Task: estimate the r²SCAN result for CdAl2Te4 (I-42m).
Answer: mass density 4.90 g/cm³, signed distance to the hull of all other phases (positive above) 17 meV atom⁻¹ and cohesive energy of the solid 3.04 eV/atom
Measurements on CdAl2Te4 (defect chalcopyrite, I-4) find a density of 5.1 g/cm³ (structure assignment uncertain).

Q: What does r2SCAN+U+rVV10 give for Cu2Ti5O12 (P21/c)?
A: The volume per atom is 10.2 A^3/atom.

Q: What does r²SCAN give for ZrVGe (P4/nmm)?
A: The elastic shear modulus is 82 GPa and the E is 206 GPa.

Task: estimate the PBEsol result for Ba2CaOsO6 (Fm-3m).
Answer: magnetic moment 0.00 μB/atom

Q: What does PBEsol give for the (101) surface of MnB (Cmcm)?
A: The surface formation energy is 2.99 J m⁻².

Task: estimate the HSE06 result for iodargyrite (AgI).
Answer: computed bandgap energy 2.53 eV
In the lab, AgI (P63mc) shows a band gap of 2.8 eV.

Task: estimate the r²SCAN result for ZrTi4N6 (Cmcm).
Answer: B_0 262 GPa

Task: estimate the r2SCAN+rVV10 result for Hg2Mo2O7(11-1) surface (P-1).
Answer: electron affinity E_ea calculated with a semilocal XC functional 5.00 eV and ionization potential (semilocal DFT) 7.23 eV

Q: What does r2SCAN+rVV10 give for Y3InS(101) surface (Pnma)?
A: The work function φ is 3.24 eV.

Task: estimate the r2SCANh result for Ca7Ga16TeSe16S16 (P2).
Answer: volume per atom 24.1 A^3/atom

Task: estimate the r²SCAN result for M-type YTaO4(010) surface.
Answer: surface formation energy 0.79 J m⁻²

Q: What does r2SCAN+rVV10 give for OsSbSe (P21/c)?
A: The elastic shear modulus is 88 GPa and the E is 218 GPa.

Q: What does r²SCAN give for Zr2IrAl3 (R-3m)?
A: The volume per atom is 17.0 A^3/atom.

Task: estimate the r²SCAN result for GdCo3B2 (P6/mmm).
Answer: mass density 9.09 g/cm³, signed distance to the hull of all other phases (positive above) 36 meV atom⁻¹, cohesive energy of the solid 5.46 eV/atom and electronic density of states at the Fermi level N(E_F) 0.34 per eV per atom

Q: What does r²SCAN give for LiBaSr2CuSc2O5Te2 (I-4m2)?
A: The elastic shear modulus is 52 GPa and the E is 128 GPa.

Q: What does HSE06 give for ZnBe2S3 (Imm2)?
A: The computed bandgap energy is 3.97 eV.

Task: estimate the r2SCAN+rVV10 result for MgInTe2 (R-3m).
Answer: formation energy from the elements -0.58 eV/atom

Q: What does r²SCAN give for Sc3WRu4(10-11) surface (R-3m)?
A: The work function φ is 3.29 eV.

Task: estimate the r2SCAN+rVV10 result for Cs5As3O10 (C2).
Answer: magnetic moment 0.00 μB/atom

Q: What does r²SCAN give for Zr7Ni2As8(10-1) surface (Pm) (spin-unpolarized)?
A: The surface formation energy is 1.03 J m⁻².

Task: estimate the HSE06 result for Sr8Ca8Y7Ru8O45(BO3) (P1).
Answer: computed bandgap energy 2.31 eV

Q: What does r²SCAN give for Rh5Ru2O12 (P-1)?
A: The mass density is 7.42 g/cm³, the signed distance to the hull of all other phases (positive above) is 74 meV atom⁻¹, the cohesive energy of the solid is 4.83 eV/atom and the electronic density of states at the Fermi level N(E_F) is 0.19 per eV per atom.

Q: What does r²SCAN give for Hf3C2N (P-3m1)?
A: The mass density is 13.00 g/cm³, the signed distance to the hull of all other phases (positive above) is 7 meV atom⁻¹, the cohesive energy of the solid is 7.99 eV/atom and the electronic density of states at the Fermi level N(E_F) is 0.15 per eV per atom.

Task: estimate the r2SCAN+rVV10 result for ZnGaOF3 (Pmn21).
Answer: formation energy from the elements -2.55 eV/atom

Q: What does r²SCAN give for NiFe2AsTe2 (Pm)?
A: The maximum local magnetic moment is 2.90 μ_B, the net magnetization is 0.06 T, the absolute DOS spin polarization at E_F is 17 % and the min(E_non-FM) − E_FM is -60 meV per magnetic atom.

Q: What does HSE06 give for Sr5H2Si2O8 (P21/c)?
A: The computed minimum direct band gap is 5.31 eV, the computed band-gap energy (incl. SOC) is 5.31 eV, the mass density is 3.66 g/cm³ and the signed distance to the hull of all other phases (positive above) is 21 meV atom⁻¹.

Task: estimate the r²SCAN result for Ni2Tl3 (P-3m1).
Answer: formation energy from the elements 0.23 eV/atom

Q: What does r²SCAN give for layered LiCrO2(0001) surface?
A: The E_vac − E_VBM is 2.32 eV.

Q: What does r2SCAN+U give for Al3VO6 (C2/c)?
A: The volume per atom is 9.8 A^3/atom.

Task: estimate the the study of adsorption in HSE06+D4 (starting from r2SCAN's structures) result for TaNb2Ga2C2(0001) surface (P-3m1).
Answer: E_ads of CO (HSE06+D4) -1.02 eV

Task: estimate the HSE06 result for Cs4NbAlSb4 (I222).
Answer: computed bandgap energy 0.70 eV

Q: What does r²SCAN give for RbBa3V2ReO12 (P-3m1)?
A: The area fraction of the dominant facet family in the Wulff shape is 55 % and the elongation of the equilibrium crystal shape is 1.